| Compound | Symmetry | System | Functional | Remark | Result | experiment |
|---|---|---|---|---|---|---|
| Mg4MnO5 | R-3m | +1.6% uniaxial strain parallel to [0001] | DFT-PBE | - | a-axis lattice constant 3.026 Å; c-axis length 37.91 Å; calculated density 3.848 g/cm³; mean nearest-neighbour distance 2.145 Å; shortest Mg nearest-neighbour distance 2.127 Å; longest Mg–X distance (X = first-shell neighbor) 2.144 Å | - |
| HfTa4NbC6 | P3m1 | -1.2% uniaxial strain parallel to [11-20] | DFT-PBEsol | - | a-axis lattice constant 3.157 Å; c-axis length 15.53 Å; calculated density 13.32 g/cm³; mean nearest-neighbour distance 2.218 Å; shortest Hf nearest-neighbour distance 2.261 Å; longest Hf–X distance (X = first-shell neighbor) 2.283 Å | - |
| TaNbW2 | P2/m | -2% uniaxial strain parallel to [100] | PET-MAD-S 1.6 (machine-learned potential) | - | strain energy Es 4.668 meV per atom; stress along the uniaxial loading direction (positive for tension) -4.571 GPa | - |
| SnSiO4 | Cmmm | under biaxial strain of +1.2% in the (010) plane | MACE-MPA-0 (machine-learned potential) | without LO-TO splitting | highest-frequency Γ mode without LO–TO splitting 802 cm^-1 | - |
| Al3V2As3 | R32 | - | DFT (LDA) | - | net magnetic moment μ 0.29 μ_B/atom | - |
| BiSb7 | R3m | - | r²SCAN+D3(BJ) | - | frequency of the lowest Γ-point optical mode (negative values denote imaginary frequencies) 41.35 cm^-1 | - |
| Sc2TaNbSe6 | R3 | under biaxial strain of +1% in the (0001) plane | SevenNet-0 (machine-learned potential) | - | average volume per atom 23.2 Å^3/atom | - |
| Au3TaSe2Te2 | Cmm2 | - | HSE03 | - | calculated minimum direct band gap 1.835 eV | - |
| Ba2CaSn3O9 | P4/mmm | - | DFT (LDA) | doubtful: the gap is so narrow that the bands may be inverted | orientationally averaged effective hole mass (harmonic average) 1.199 m_0 | - |
| Rb3HI2 | P4/mmm | - | PBE+D3(BJ) | - | electron band mass 0.46 m_0 | - |
| orthorhombic perovskite SrHfO3 | Pnma | - | MS2 | doubtful: it includes the strain energy of another functional's geometry | energy relative to the P4/mbm phase -10.92 meV per atom | - |
| BaCaMnF6 | Aea2 | - | PBE+U | - | largest local magnetic moment (spin contribution) 4.670 μB | - |
| PdPtGe | Amm2 | - | DFT-PBEsol | without LO-TO splitting | highest-frequency Γ mode without LO–TO splitting 252 cm^-1 | - |
| BAs | P6_3/mmc | - | GFN1-xTB (tight binding) | - | average volume per atom 17.1 Å^3/atom | BAs (F-43m): volume 13.63 Å³/atom (diffraction) |
| TiTaAl2 | P3m1 | - | SevenNet-l3i5 (machine-learned potential) | - | average volume per atom 17.1 Å^3/atom | - |
| 2H-CuAlO2 | P63/mmc | - | GLLB-SC | - | calculated band gap Eg 3.40 eV | - |
| CdSe | Fm-3m | - | DFT-PBE | - | average volume per atom 23.7 Å^3/atom | CdSe (P63mc): volume 28.05 Å³/atom (diffraction) |
| WMoO6 | Amm2 | - | DFT-r2SCAN | - | average volume per atom 14.1 Å^3/atom | - |
| SrMnGe3O9 | P-6c2 | - | DFT-r2SCAN | - | net magnetic moment μ 0.00 μ_B/atom | - |
| InGa7P5As3 | Cm | +2% strain along [010], no Poisson relaxation | HSE06@PBE | doubtful: the k-mesh, or the interpolation on it, may be too coarse | calculated minimum direct band gap 1.348 eV | - |
| DyY | P-6m2 | - | DFT (LDA) | - | net magnetic moment μ 2.32 μ_B/atom | - |
| monoclinic BaBiO3 | C2/m | - | DFT-r2SCAN | - | calculated minimum direct band gap 1.236 eV | - |
| CdI2-type MgBr2 | P-3m1 | under biaxial strain of +1% in the (0001) plane | DFT (LDA) | - | average volume per atom 25.3 Å^3/atom | - |
| SiO2 | Ima2 | - | PET-OMAD-S+D3(BJ) (machine-learned potential) | - | average volume per atom 17.6 Å^3/atom | SiO2 (P3221): volume 12.57 Å³/atom (diffraction) |
| In7AlN8 | Pm | +0.5% biaxial strain in the (001) plane | DFT-r2SCAN | - | strain energy Es 0.509 meV per atom; average in-plane stress (tensile positive) 1.328 GPa | - |
| Sc2GaAl3N6 | Cm | -1% uniaxial strain parallel to [001] | DFT-PBEsol | - | longest Al–X distance (X = first-shell neighbor) 1.981 Å; avg. transverse strain εT 0.294 % | - |
| TaVN2 | Pmm2 | - | PET-OMat-S (machine-learned potential) | - | GH 223.4 GPa; polycrystalline Young's modulus (Hill) 547.3 GPa; Poisson's ratio (Hill) 0.225; longitudinal wave velocity of the polycrystalline aggregate 7.580 km/s; transverse acoustic velocity vT in polycrystalline form 4.516 km/s; Debye temperature from elastic constants 694.3 K | - |
| rhombohedral BaTiO3 | - | +1% uniaxial strain parallel to [0001] | DFT-PBE | - | strain energy Es 0.663 meV per atom; stress along the uniaxial loading direction (positive for tension) 1.831 GPa | - |
| Pd2Ni5 | R-3m | non-spin-polarized | DFT-PBEsol | - | calculated band gap Eg 0.00 eV | - |
| SnGe4Si | P21 | - | MACE-MPA-0 (machine-learned potential) | - | GH 34.81 GPa; polycrystalline Young's modulus (Hill) 88.41 GPa; Poisson's ratio (Hill) 0.270; Vickers hardness (empirical model) 5.256 GPa; longitudinal wave velocity of the polycrystalline aggregate 4.738 km/s; transverse acoustic velocity vT in polycrystalline form 2.660 km/s | - |
| HfSnS3O | Cm | +2.4% uniaxial strain parallel to [010] | DFT-r2SCAN | - | orientationally averaged effective hole mass (harmonic average) 1.159 m_0; strain energy Es 4.900 meV per atom; stress along the uniaxial loading direction (positive for tension) 3.176 GPa | - |
| Sc4AlN5 | R-3m | - | PET-OMat-S (machine-learned potential) | - | GH 139.2 GPa; polycrystalline Young's modulus (Hill) 338.7 GPa; C11 397.6 GPa; C12 111.6 GPa; C13 85.44 GPa; C33 432.1 GPa | - |